fluorite TbO2 (Fm-3m): theory against experiment

### Lattice constant a
| source | value | notes |
|---|---|---|
| expt. | 5.22 Å | fluorite type |
| expt. | 5.213 Å | fluorite, 298 K |
| expt. | 5.21 Å | CaF2 type (C1) |
| DFT-PBE | 5.337 Å | calculated |

### Band gap
| source | value | notes |
|---|---|---|
| expt. | 2.0 eV | optical gap, for charge transfer from O 2p to Tb 4f, at an unstated temperature, by diffuse reflectance |
| DFT-PBE | 0.20 eV | calculated |
| LAK | 0.74 eV | calculated |

### Volume
| source | value | notes |
|---|---|---|
| expt. | 11.81 Å³/atom | diffraction |
| expt. | 11.85 Å³/atom | diffraction |
| PET-OMat-S (machine-learned potential) | 13.64 Å³/atom | calculated |
| DFT-PBE | 12.67 Å³/atom | calculated |